{"compound": "α-MoSi2", "space_group": "I4/mmm", "system": "-0.75% biaxial strain in the (110) plane", "lab value": "unstrained MoSi2 (I4/mmm): volume 13.42 Å³/atom (diffraction)", "method": "MACE-MPA-0 (machine-learned potential)", "cell volume per atom [Å^3/atom]": 13}
{"compound": "orthorhombic Cd3BeS2Se2", "space_group": "No. 35", "method": "DFT (PBEsol)", "cell volume per atom [Å^3/atom]": 23}